double perovskite Sr2CuWO6: theory against experiment

Debye temperature: calculated: r2SCAN 422 K | measured: 361 K (polycrystal, calorimetric, T^3 term of the heat capacity below 10 K)